DFT results

DFT (r2SCAN) gives FeO (Fm-3m) (+4.5% uniaxial strain along [111], other dimensions held) a net moment of 2.0 μB per atom. DFT (r2SCAN) predicts that CoCu$_2$Sn (P4mm) has a density of states within about 0.2 eV of the Fermi level of 0.525 states/eV per atom, a mean Fermi velocity of 4.430 10⁵ m/s, a spin polarisation near the Fermi level of -31.34 % and a largest spin moment on one atom of 1.148 μB. DFT-PBEsol predicts that NaCu$_3$O$_2$ (R-3m) (at 2.5 GPa) has a lowest optical phonon at the zone centre (negative if imaginary) of 68.35 cm⁻¹ and a mean electronic relative permittivity of 6.125. MACE-MPA-0 (machine-learned potential) predicts that PdAuSn$_8$ (C222) (+0.8% uniaxial strain along [010]) has an energy relative to the unstrained cell of 0.210 meV/atom and a uniaxial stress, positive in tension of 0.331 GPa. DFT (LDA) predicts that ordered CoBr$_{1.5}$I$_{0.5}$ (P-6m2) has a theoretical band gap of 0.0 eV. DFT-PBEsol gives Na$_2$O (Fm-3m) (+2.4% biaxial strain in the (110) plane) a lowest optical phonon at the zone centre (negative if imaginary) of 221.8 cm⁻¹, a mean electronic relative permittivity of 3.301 and a long-wavelength refractive index (mean over directions) of 1.817. PW91 gives B20 MnSi (+1% biaxial strain in the (001) plane) a net moment of 0.5 μB per atom. Experiment gives unstrained MnSi (P213) a saturation moment per atom of 0.2 μB (magnetization measurement). GFN1-xTB (tight binding) gives SiSn (Pmma) (-1.2% biaxial strain in the (100) plane) a lowest optical phonon at the zone centre (negative if imaginary) of -29.68 cm⁻¹. PET-OMAD-S+D3(BJ) (machine-learned potential) gives In$_2$AlSb$_3$ (C222$_1$) a volume of 31 Å³ per atom. PBEsol+D3 gives Ca$_2$ZnO$_2$Cl$_2$ (I4/mmm) a mean electron mass of 0.74 electron masses. DFT-PBE predicts that Nb$_2$O$_5$ (Pmm2) has a theoretical band gap of 1.4 eV. Experimentally, Nb2O5 (phase not stated) has a band gap of 3.4 eV (n-type). DFT-PBE predicts that Na$_2$Pb$_2$Cl$_3$I$_3$ (P-4m2) (at 0.5 GPa) has a theoretical smallest direct gap of 2.169 eV. PET-OMat-S (machine-learned potential) gives CuCrO2 (C2/m) (+1% biaxial strain in the (001) plane) (remark: doubtful) an energy relative to the unstrained cell of 1.564 meV/atom and a mean in-plane stress, positive in tension of 2.187 GPa. PBE+D3 gives Sr$_6$SiGeO$_2$ (Pmma) (Pmma order with 33% unlike pairs) (remark: doubtful: it includes the strain energy of another functional's geometry) an energy relative to the Imm2 order of 0.559 meV/atom. PET-OMAD-S (machine-learned potential) gives AgHg (P213) an energy of formation of 0.0 eV per atom. DFT-PBE gives InGa4N5 (R3m) a lattice constant a of 3.284 Å, a lattice constant c of 40.47 Å, a density of 6.111 g/cm³, a mean distance to the nearest neighbour of 1.978 Å, a shortest distance from Ga to its first shell of neighbours of 1.939 Å and a longest distance from Ga to its first shell of neighbours of 2.002 Å. GFN1-xTB (tight binding) predicts that Rh (Fm-3m) has a volume of 14 Å³ per atom. Experiment gives it a volume of 13.75 Å³/atom (diffraction). PET-OMAD-S (machine-learned potential) predicts that Na$_3$HF$_2$ (C2/m) (+0.8% uniaxial strain along [100]) has an energy relative to the unstrained cell of 0.171 meV/atom and a uniaxial stress, positive in tension of 0.528 GPa. PET-OMat-S+D3(BJ) (machine-learned potential) gives ZrSiC$_2$ (P6$_3$mc) (remark: without LO-TO splitting) a top optical phonon of 798 cm⁻¹. DFT (r2SCAN) gives dhcp Co a volume of 11 Å³ per atom. Experiment gives Co (Fm-3m) a volume of 11.13 Å³/atom (291 K, diffraction). SevenNet-0 (machine-learned potential) gives PtNiGeSi (Pmn2$_1$) (+2% uniaxial strain along [010]) a volume of 14 Å³ per atom. GFN1-xTB (tight binding) gives ordered WS$_{1.75}$Se$_{0.25}$ (P3m1) a volume of 17 Å³ per atom. PET-MAD-S 1.6 (machine-learned potential) predicts that ZrTa$_2$C$_3$ (C2/m) has an energy relative to the Immm order of -5.274 meV/atom. DFT-PBEsol gives BaSrRu$_2$O$_6$ (Amm2) a lattice constant a of 7.461 Å, a lattice constant b of 3.247 Å, a lattice constant c of 10.32 Å, a density of 6.946 g/cm³, a mean distance to the nearest neighbour of 2.109 Å and a shortest distance from Ru to its first shell of neighbours of 1.933 Å.